According to PBEsol, BaCa<sub>2</sub>CuSi<sub>2</sub>O<sub>8</sub> (P-3m1) has a net spin moment of 0.1 Bohr magnetons per atom. According to GAM, Fe8Co (I4/mmm) has a net spin moment of 2.6 Bohr magnetons per atom. At the PBEsol level, TiNbO<sub>4</sub> (I-4m2) shows a net spin moment of 0.1 Bohr magnetons per atom. According to SCAN+rVV10, Mn<sub>5</sub>B<sub>2</sub>Si (I4/mcm) has a net spin moment of 1.2 Bohr magnetons per atom. In experiments on it, the saturation moment per atom is 0.7664 μB (polycrystal, 5 K, SQUID magnetometry).